DFT results

| compound | symmetry | case | functional | atomic volume [Å^3/atom] | measured |
|---|---|---|---|---|---|
| HfO<sub>2</sub> (hafnium oxide) | P4<sub>2</sub>/nmc | biaxially strained by +1% in the (001) plane | PBE | 11 | unstrained HfO2 (P21/c): volume 11.53 Å³/atom (diffraction) |
| ordered CoGe<sub>0.25</sub>Si<sub>0.75</sub> | R3 | +1.5% uniaxial strain parallel to [0001] | GFN1-xTB (tight binding) | 12 | - |